{"compound": "Cs2ZnSeSO6", "space_group": "R-3m", "system": "-0.5% biaxial strain in the (0001) plane", "method": "PBEsol", "electron band mass [m₀]": 0.56}
{"compound": "tetragonal Mn3GeC", "space_group": "I4/mcm", "method": "PBE", "magnetic moment [μB per atom]": 1.04}
{"compound": "NiAs-type chromium antimonide", "system": "at 7.5 GPa", "observed": "CrSb (NiAs type, P63/mmc) at ambient pressure: ordered moment 2.8 μB (for Cr, neutron diffraction)", "method": "LDA", "electronic density of states near the Fermi level (within about 0.2 eV) [states/eV per atom]": 0.723, "spin polarization P close to the Fermi level [%]": 23.58, "largest on-site spin moment [μ_B]": 2.101}
{"compound": "rhombohedral Zr2FePd3", "space_group": "R-3m", "method": "WC", "magnetic moment [μB per atom]": 0.26}
{"compound": "orthorhombic niobium(V) oxide", "space_group": "Pbam", "observed": "Nb2O5 (C2/c): volume 11.91 Å³/atom (diffraction)", "method": "SevenNet-0 (machine-learned potential)", "cell volume per atom [Å^3/atom]": 18.9}
{"compound": "α-cobalt", "space_group": "P6_3/mmc", "system": "under biaxial strain of +3.6% in the (0001) plane, other dimensions fixed", "method": "r2SCAN", "remark": "doubtful: the result may have an error that comes from the set-up or the analysis; without LO-TO splitting", "ω_max(Γ) [cm^-1]": 102}
{"compound": "orthorhombic ZrTi2Cd2Sn2", "space_group": "Fmmm", "method": "PET-MAD-S 1.6 (machine-learned potential)", "remark": "without LO-TO splitting", "ω_max(Γ) [cm^-1]": 271}
{"compound": "monoclinic InAgO", "space_group": "C2/m", "method": "LDA", "electronic density of states near the Fermi level (within about 0.4 eV) [states/eV per atom]": 0.185}
{"compound": "Hf3ZrS8", "space_group": "P2/m", "method": "SevenNet-l3i5+D3(BJ) (machine-learned potential)", "ΔEf [eV per atom]": -1.68}
{"compound": "rock-salt KCl", "space_group": "Fm-3m", "system": "-2.4% biaxial strain in the (001) plane", "observed": "unstrained KCl (Fm-3m): volume 30.94 Å³/atom (diffraction)", "method": "PBE+D3(BJ)", "cell volume per atom [Å^3/atom]": 29.7}
{"compound": "monoclinic Ga4Al4As7Sb", "space_group": "Pm", "system": "under uniaxial strain of -3% in the [001] direction", "method": "PBEsol", "electron band mass [m₀]": 0.06}
{"compound": "tetragonal TiAgAl2", "space_group": "P4/mmm", "method": "PBEsol", "electronic density of states near the Fermi level (within about 0.2 eV) [states/eV per atom]": 0.483, "mean Fermi speed [10⁵ m/s]": 4.567, "polarization-averaged intraband plasma energy [eV]": 4.391, "free-carrier plasma energy in the ab plane [eV]": 3.996, "intraband plasma frequency ωp (E ∥ c) [eV]": 5.089, "direction-averaged ρλ [10⁻¹⁶ Ω m²]": 14.02}
{"compound": "tetragonal PbGeO2", "space_group": "P4/nmm", "method": "rev-vdW-DF2", "calculated smallest direct gap [eV]": 1.654}
{"compound": "orthorhombic Na2LiAg2F5", "space_group": "Imm2", "system": "at 12 GPa", "method": "PBE", "longest center-to-vertex distance in the F coordination polyhedron [Å]": 2.391, "relative change in volume ΔV/V0 [%]": -15.13}
{"compound": "monoclinic CoPtGeSi", "space_group": "Pm", "method": "PBE", "average Co-site bond length (10 nearest neighbors) [Å]": 2.565}
{"compound": "SnZnSSe", "system": "sheet", "method": "HSE06", "remark": "doubtful", "valence band maximum below the vacuum level [eV]": 4.96}